compound & space group & system & functional & remark & work function [eV] & experimental value \\
\hline
(010) CaLaNiCu surface & Amm2 & 7.9 Å slab & MS0 & - & 3.01 & - \\
Zr₃TaSe₈ & - & P dopant on a Se site (P_Se) (site 4 of 4) in a sheet, dopant: P, 6.25% & r2SCAN+SOC & - & 5.14 & - \\
Au & C2/m & (100) surface, 8.9 Å film & DFT-HSE06 & - & 5.08 & Au (Fm-3m): work function = 5.22 eV ((100) face) \\
(100) CaMnAsH surface & P4/nmm & 7.6 Å slab & DFT-r2SCAN & doubtful & 3.30 & - \\
TiTaWAl & - & (110) film, about 12 Å thick, with Ga for the outermost Al & DFT-HSE06 & - & 4.89 & - \\
(100) SrPdAuAs₂ surface & P4/nmm & 6.7 Å slab & r2SCAN+rVV10 & - & 4.35 & - \\
TaNbC2 & P4/nmm & (100) surface, 6.3 Å film & DFT-HSE06 & - & 4.12 & - \\
(001) WPt₂ surface & Cmcm & 9.0 Å slab & r2SCAN+SOC & - & 5.38 & - \\
LaY₄Al₂ & - & thin film exposing the (112̄0) face, ≈8-Å-thick layer, indices in the ordered crystal's lattice basis & DFT (LDA) & - & 3.59 & - \\
(100) W₂Mo₈Cr surface & C2/m & 7.6 Å slab & r2SCAN+rVV10 & - & 4.34 & - \\
(100) Pt₂CuGa surface & I4/mmm & 4.0 Å slab & DFT-HSE06 & - & 4.96 & - \\
(101̄1) Y₄Ir₂Pd surface & R3̄m & 4.1 Å slab & DFT-r2SCAN & - & 2.35 & - \\